Computed values

TiCuAl₂ (Fm3̄m, no. 225) / DFT-PBEsol / DOS near E_F (about ±0.2 eV): 0.847 states/eV per atom / avg. Fermi velocity v_F: 2.826 10⁵ m/s / Hill shear modulus: 24.33 GPa / VRH Young's modulus: 68.15 GPa / C11: 126.9 GPa / C12: 107.6 GPa
CrAuSe₄ (P2/m, no. 10) / DFT-r2SCAN / lattice parameter a: 5.088 Å / unit-cell parameter b: 3.715 Å / c: 7.200 Å / theoretical density: 6.896 g cm⁻³ / average distance from each atom to its closest neighbor: 2.480 Å / cell angle beta (conventional cell): 91.89 deg
BaAg₂Sn₂ (I4/mmm, no. 139) / r2SCAN-L / average volume per atom: 27.4 Å³/atom [lab value: volume = 26.26 Å³/atom (diffraction)]
V₂B₃ (Cmcm, no. 63), [100] axis strained by +3%, remaining dimensions unchanged / DFT-r2SCAN / DOS near E_F (about ±0.2 eV): 0.403 states/eV per atom / strain energy: 11.32 meV per atom / σ_uniaxial (tensile > 0): 14.17 GPa
Sr₃Sc₂O₅S (P4/mmm, no. 123), +2.25% (001) biaxial strain / M08-HX / calculated lowest direct band-gap energy E_dir: 6.709 eV
CaBi (P6₃/mmc, no. 194), +0.8% (0001) biaxial strain / DFT (LDA) / average volume per atom: 32.8 Å³/atom
perovskite Ti₃AlC / DFT-HSE06 / average volume per atom: 14.3 Å³/atom
MgCd₅S₆ (R3, no. 146), in the MgCd₅Se₆ lattice / DFT-r2SCAN / static dielectric constant: 10.7
NbWRu₆Si₄ (I4/mmm, no. 139), [001] axis strained by +1%, remaining dimensions unchanged / PET-OMAD-S (machine-learned potential) (remark: without LO-TO splitting) / highest optical phonon frequency at Γ: 396 cm^-1
Ti₂CSi MAX phase, +0.5% (0001) biaxial strain / mBEEF / strain energy: 0.523 meV per atom / avg. in-plane stress (+ = tension): 1.660 GPa
GeRu₂O₆ (P3̄1m, no. 162) / SCAN (remark: doubtful: it includes the strain energy of another functional's geometry) / formation energy from the elements: -1.27 eV/atom
SiSe₂ (Ibam, no. 72) / DFT-PBEsol (remark: without LO-TO splitting) / highest optical phonon frequency at Γ: 488 cm^-1 [lab value: SiSe2 (bulk chain structure of edge-sharing tetrahedra, Ibam): highest zone-centre phonon = 515 cm⁻¹ (Raman)]